DFT results

Compound & Space group & System & Method & Remark & Result & experimental value \\
\hline
ZrSiCSn & P3m1 & - & HSE06 hybrid DFT & without LO-TO splitting & highest phonon wavenumber at q = 0 (without LO–TO splitting) 873 cm^-1 & - \\
KRbAg2ZrTe4 & P2 & - & SG4 & - & average volume per atom 33.0 Å^3/atom & - \\
Cr4NiGaS8 & F-43m & - & PET-OMat-S (machine-learned potential) & - & lowest Γ-point phonon frequency excluding acoustic modes (imaginary reported as negative) 136.1 cm^-1 & - \\
moncheite (PtTe2) & - & uniaxial [11-20] strain of +1% & HSE12+SOC & - & average volume per atom 25.7 Å^3/atom & unstrained PtTe2 (P-3m1): volume = 24.43 Å³/atom (diffraction) \\
Ta5W & P-3m1 & - & vdW-DF3-opt2 & without LO-TO splitting & highest phonon wavenumber at q = 0 (without LO–TO splitting) 176 cm^-1 & - \\
ScTi5 & P-62m & - & TM & - & E_form 0.03 eV per atom & - \\
WTaS3Se & P3m1 & - & RPA@r²SCAN & - & E_form -0.85 eV per atom & - \\
RhIr2Al3 & P4/mmm & keeping the RhNi2Al3 lattice & r²SCAN-L & - & density of states N(E) averaged over approximately EF ± 0.2 eV 0.194 states/eV per atom & - \\